Computed values

Q: What does r2SCAN+rVV10 give for TaNi2 (space group Cmmm, no. 65)?
A: The atomic volume is 12.7 Å³ per atom.
As measured, TaNi2 (I4/mmm) has a volume of 13.23 Å³/atom (diffraction).

Task: estimate the WC result for Ti2NbSi2 (space group P4/mbm).
Answer: atomic volume 15.2 Å³ per atom